Computed values

| formula | symmetry | case | functional | V/N [A^3/atom] | experiment |
|---|---|---|---|---|---|
| orthorhombic Mg2Cd4S5Se | Pmm2 | - | MACE-MPA-0 (machine-learned potential) | 20.4 | - |
| GaSb | - | ε_biax = +3% in the (110) plane | GGA-PBEsol | 29.8 | - |
| hexagonal LuIr | P6_3/mmc | under uniaxial strain of -2.4% in the [0001] direction | GGA-PBEsol | 21.1 | unstrained LuIr (Pm-3m): volume = 18.46 Å³/atom (diffraction) |
| trigonal HfSnS4 | P3m1 | ε_biax = +0.75% in the (0001) plane | r²SCAN+D3(BJ) | 23.0 | - |
| La2Ni3Ga | P-6m2 | - | DFT-LDA | 18.9 | - |
| cubic MgYAuGa | F-43m | under uniaxial strain of -1% in the [110] direction | HSE | 20.4 | - |
| tetragonal GeSi5C6 | P-4m2 | - | r²SCAN+D3(BJ) | 10.5 | - |
| In4B2N4AsP | Cm | - | r²SCAN | 14.6 | - |
| CoCuIn2 | Imm2 | - | GGA-PBEsol | 16.6 | - |
| rhombohedral In7P5As2 | R3m | - | GFN1-xTB (tight binding) | 27.0 | - |
| trigonal In2Ga2As3Sb | P3m1 | - | r²SCAN50 | 26.1 | - |
| tetragonal Hf2N2O | I4/mmm | - | GGA-PBEsol | 17.1 | - |